Computed values

HSE12s gives monoclinic Sn₃GaAu₂Ca₂ in Cm, monoclinic (0.5 GPa) a cell volume per atom of 23.5 Å3/atom.

PET-OMat-S (machine-learned potential) predicts that hexagonal IrKS₂ in P6₃/mmc, hexagonal has a cell volume per atom of 20.4 Å3/atom.

SevenNet-0 (machine-learned potential) predicts that trigonal Mg₃Cd₃S₂Se₄ in P3m1, trigonal has a cell volume per atom of 27.2 Å3/atom.

r2SCAN gives orthorhombic CdSiAsN in I2₁2₁2₁, orthorhombic a cell volume per atom of 17.6 Å3/atom.

r2SCAN gives tetragonal ordered CdS₀.₅Te₀.₅ in P4/mmm, tetragonal a cell volume per atom of 24.5 Å3/atom.

r2SCAN predicts that A15 Nb3Sn in Pm-3n (+2% biaxial strain in the (001) plane) has a cell volume per atom of 19.0 Å3/atom. Measurements on unstrained Nb3Sn (Pm-3n) find a volume of 18.49 Å³/atom (diffraction).

PBEsol gives Y3MnAl3Pb2 in P-62m a cell volume per atom of 21.8 Å3/atom.

HSE06 gives Hg3ZrSe2Br6 in P21/c a cell volume per atom of 32.3 Å3/atom. Experimentally, Hg3ZrSe2Br6 (P21/c) has a volume of 29.88 Å³/atom (diffraction).

HSE06+D3 predicts that hcp argon in P6₃/mmc, hexagonal (4 GPa) has a cell volume per atom of 27.2 Å3/atom.

PBEsol predicts that rhombohedral PtRuGe₂Si₂ in R3̄m, rhombohedral has a cell volume per atom of 16.3 Å3/atom.

PBEsol predicts that CePd2Al3In5 in Cm (+1.5% biaxial strain in the (100) plane) has a cell volume per atom of 20.9 Å3/atom.

HSE12s gives orthorhombic Cu₃Pt₅ in Cmmm, orthorhombic a cell volume per atom of 14.0 Å3/atom.

PET-OMat-S (machine-learned potential) predicts that orthorhombic NiCuO₂ in Pmmm, orthorhombic (-1% uniaxial deformation along [010]) has a cell volume per atom of 10.7 Å3/atom.

SevenNet-l3i5 (machine-learned potential) predicts that rhombohedral MgCaLi₂F₆ in R3, rhombohedral has a cell volume per atom of 11.6 Å3/atom.

HSE06 gives Pd6Si in P4/mmm (at 4 GPa) a cell volume per atom of 14.7 Å3/atom.

PBEsol predicts that monoclinic W₅Te₈ in C2/m, monoclinic (+1.5% uniaxial deformation along [001]) has a cell volume per atom of 23.4 Å3/atom.